{"formula": "tetragonal BaSe3", "sg": "#113", "xc": "r²SCAN", "theoretical largest energy gap near the Fermi level [eV]": 1.323, "theoretical energy gap between occupied and unoccupied states [eV]": 1.323, "measured": "band gap 1.6 eV (powder, optical absorption edge)"}
{"formula": "Bi2Te2Se", "case": "sheet", "xc": "HSEsol", "theoretical largest energy gap near the Fermi level [eV]": 1.336, "theoretical energy gap between occupied and unoccupied states [eV]": 1.336}
{"formula": "Mg2PCl", "sg": "P3m1", "case": "neutral Mg vacancy (4-fold site), 36-atom cell", "xc": "PBE+D3", "theoretical largest energy gap near the Fermi level [eV]": 1.830, "theoretical energy gap between occupied and unoccupied states [eV]": 0.000}
{"formula": "BiSbSeTe2", "case": "Zn substituting for Sb in a sheet, dopant: Zn, 14.3%", "xc": "PBE", "remark": "doubtful: the moment doesn't fit the electron count, so bands are partly filled on this k-mesh", "theoretical largest energy gap near the Fermi level [eV]": 0.796, "theoretical energy gap between occupied and unoccupied states [eV]": 0.000}
{"formula": "monoclinic ordered PbS0.8Se0.2", "sg": "#12", "case": "neutral antisite Se on the S sublattice (site 2 of 2), 30 atoms/cell", "xc": "HSE06@PBE", "theoretical largest energy gap near the Fermi level [eV]": 0.541, "theoretical energy gap between occupied and unoccupied states [eV]": 0.541}
{"formula": "WMoS4", "sg": "P-6m2", "case": "P substituting for S (next to 3 Mo), 25% P", "xc": "LDA", "theoretical largest energy gap near the Fermi level [eV]": 0.281, "theoretical energy gap between occupied and unoccupied states [eV]": 0.000, "measured": "undoped WMoS4 (alloy, P63/mmc): band gap 1.4 eV (photoluminescence at ambient conditions)"}
{"formula": "tetragonal Cu2HgBr4", "sg": "#121", "case": "Cd substituting for Hg, 1/5 substitution", "xc": "GFN1-xTB (tight binding)", "remark": "doubtful", "theoretical largest energy gap near the Fermi level [eV]": 2.606}
{"formula": "orthorhombic CdHgPCl", "sg": "#25", "xc": "rev-vdW-DF2", "theoretical largest energy gap near the Fermi level [eV]": 0.864, "theoretical energy gap between occupied and unoccupied states [eV]": 0.864}
{"formula": "orthorhombic ordered Zr0.5Ti0.5O2", "sg": "#30", "xc": "PBEsol0", "theoretical largest energy gap near the Fermi level [eV]": 5.492, "theoretical energy gap between occupied and unoccupied states [eV]": 5.492, "measured": "Zr0.5Ti0.5O2 (alloy, Pbcn): band gap 3.65 eV (diffuse reflectance at room temperature)"}
{"formula": "tetragonal LiBGeO4", "sg": "#82", "case": "Hg substituting for Li, 1-in-8 doping, with -1.2% equibiaxial strain parallel to (001)", "xc": "PBEsol", "theoretical largest energy gap near the Fermi level [eV]": 3.117, "theoretical energy gap between occupied and unoccupied states [eV]": 0.000}
{"formula": "monoclinic WSeTe", "sg": "#8", "xc": "r²SCAN+rVV10", "theoretical largest energy gap near the Fermi level [eV]": 0.873, "theoretical energy gap between occupied and unoccupied states [eV]": 0.873}
{"formula": "orthorhombic ordered W0.75Mo0.25S2", "sg": "#25", "case": "Se substituting for S (site 1 of 4), 1/16 substitution", "xc": "HSE06@PBE", "theoretical largest energy gap near the Fermi level [eV]": 1.317, "theoretical energy gap between occupied and unoccupied states [eV]": 1.317, "measured": "W0.75Mo0.25S2 (alloy, P63/mmc): optical gap 1.9 eV (1 layer, reflectance contrast at room temperature)"}